Calculated properties

Ba2TiNbO6 (P4/mmm, no. 123), +2% (001) biaxial strain by optB88-vdW → volume per atom 13.9 Å^3/atom
K2NiF4-type C2S (I4/mmm, no. 139), biaxially strained by +2% in the (110) plane, cell otherwise fixed by vdW-DF-cx → electron effective mass 0.65 mₑ
low cristobalite (silicon dioxide) by DFT-PBEsol → volume per atom 13.3 Å^3/atom [measured: volume = 14.27 Å³/atom (diffraction)]
PbCdS2 (I4/mcm, no. 140) by MACE-MPA-0 (machine-learned potential) → volume per atom 23.1 Å^3/atom
Ge2Ga2Te5 (P-3m1), +3% biaxial strain in the (0001) plane by rev-vdW-DF2 → volume per atom 27.6 Å^3/atom
Au4Zn (R-3m), -2.4% biaxial strain in the (0001) plane by DFT-PBE → volume per atom 17.0 Å^3/atom
MoGeSi (I4mm, no. 107), uniaxial ε_[110] = +4.5%, ε_⊥ = 0 by DFT (LDA) (remark: doubtful) → D(E) averaged from about 0.2 eV below to about 0.2 eV above E_F 0.153 states/eV per atom
Ba2VSbO6 (P4/mmm, no. 123) by DFT-PBE → total magnetic moment per atom 0.14 μB/atom
RbNaPb2Cl6 (P4/mmm, no. 123), pressure: 1.5 GPa by PBE+D3 → volume per atom 35.3 Å^3/atom
yttrium tantalate (I-4m2, no. 119), lattice fixed to that of ScTaO4 by DFT-PBEsol → computed direct band gap 3.077 eV [measured: unstrained YTaO4 (C2/c): band gap = 5.0 eV (transmittance)]
Ba2Ag2PBi (P-6m2, no. 187), -0.75% (11-20) biaxial strain by DFT-PBEsol → strain along the (11-20) plane normal 0.546 %
Gd3AuCu2 (Fd-3m, no. 227) by PBE+U → a-axis lattice constant 12.91 Å
PtPd4CoSi3 (Pm, no. 6), +4.5% shear deformation between [001] and [010] by DFT-PBEsol → avg. NN distance r_NN 2.405 Å, distance from platinum to the closest atom in its first coordination shell 2.532 Å, maximum first-shell bond length around platinum 2.884 Å
Ba2ZrTiO6 (P4/mmm, no. 123), +0.75% shear deformation between [001] and [100] by DFT-PBEsol → energy difference ΔE with respect to the unstrained lattice 0.249 meV atom⁻¹, shear stress 0.769 GPa
Ba2InAsO6 (P4/mmm, no. 123) by DFT-r2SCAN → ΔE_f -2.17 eV/atom
hafnium tetrachloride (P2/c, no. 13), uniaxial ε_[001] = -3%, ε_⊥ = 0 by PBE+D3(BJ) → energy difference ΔE with respect to the unstrained lattice 3.798 meV atom⁻¹, uniaxial stress (tension positive) -1.337 GPa
In4Sb3Bi (Pmm2) by DFT-PBE → volume per atom 37.8 Å^3/atom
MgZnSe2 (Cm), -2.4% uniaxial strain along [001] by DFT-PBEsol → a-axis lattice constant 15.08 Å, b 4.129 Å, unit cell dimension c 6.938 Å, crystallographic density D_x 4.273 g/cm3, avg. NN distance r_NN 2.468 Å, distance from magnesium to the closest atom in its first coordination shell 2.531 Å
Ca2ScBiO6 (P4/mmm, no. 123) by DFT-PBE → crystallographic density D_x 5.046 g/cm3, avg. NN distance r_NN 2.184 Å, a-axis lattice constant 4.136 Å, unit cell dimension c 8.272 Å, mean bond length between the Ca site and its 12 nearest neighbours 2.942 Å
ordered In0.5Ga0.5N (P3m1, no. 156) by DFT-PBEsol (remark: without LO-TO splitting) → maximum zone-center phonon frequency (no LO-TO splitting) 646 cm-1
LiScAs2O7 (C2, no. 5), -1.2% [100] uniaxial strain by PET-OMAD-S (machine-learned potential) → volume per atom 12.6 Å^3/atom
Mo2SSe3, sheet, +0.75% biaxial strain in its plane by DFT-PBE (remark: doubtful) → hole effective mass (harmonic mean over directions) 0.608 mₑ
ordered Sn0.5Si0.5C (P6_3mc, no. 186) by PET-OMat-S (machine-learned potential) → ΔE_f 0.41 eV/atom
Mg2SnGeO6 (R3, no. 146) by MACE-MPA-0 (machine-learned potential) → lowest zone-centre optic mode frequency (negative when imaginary) 194.8 cm-1
monoclinic LiYO2, biaxially strained by +2.4% in the (001) plane, cell otherwise fixed by HSE06@PBE → computed direct band gap 5.521 eV
Sb3ScSe2Te4, sheet by DFT-PBE (remark: doubtful) → electron effective mass 0.15 mₑ
GdB12 (Fm-3m), -1% uniaxial strain along [110] by MACE-MPA-0 (machine-learned potential) → volume per atom 8.1 Å^3/atom
rutile cobalt difluoride by PBE+U → maximum local spin moment 2.684 Bohr magnetons [measured: ordered moment = 2.57 μB (for Co, at a low temperature)]
AlInN2 (P3m1) by GW (G0W0@PBE) → computed direct band gap 1.913 eV [measured: Al0.5In0.5N (alloy, wurtzite, P63mc): optical gap = 2.56 eV (film, sputtered on sapphire, degenerate n-type 10^20-10^21 cm-3, Burstein-Moss shifted)]
rutile vanadium dioxide by DFT-PBE → ΔE_f -2.34 eV/atom [measured: formation enthalpy = -713 kJ/mol, or -2.46 eV/atom (tetragonal)]
β-germanium(IV) nitride, biaxially strained by +2.4% in the (0001) plane, cell otherwise fixed by DFT-PBEsol (remark: doubtful) → hole effective mass (harmonic mean over directions) 3.389 mₑ, energy difference ΔE with respect to the unstrained lattice 18.55 meV atom⁻¹
lanthanum monotelluride (Fm-3m, no. 225), lattice fixed to that of LaSe by DFT (LDA) → D(E) averaged from about 0.2 eV below to about 0.2 eV above E_F 0.465 states/eV per atom, average band velocity magnitude at E_F 9.593 10⁵ m/s, elastic constant C11 369.2 GPa, elastic constant C12 25.99 GPa, elastic constant C44 0.18 GPa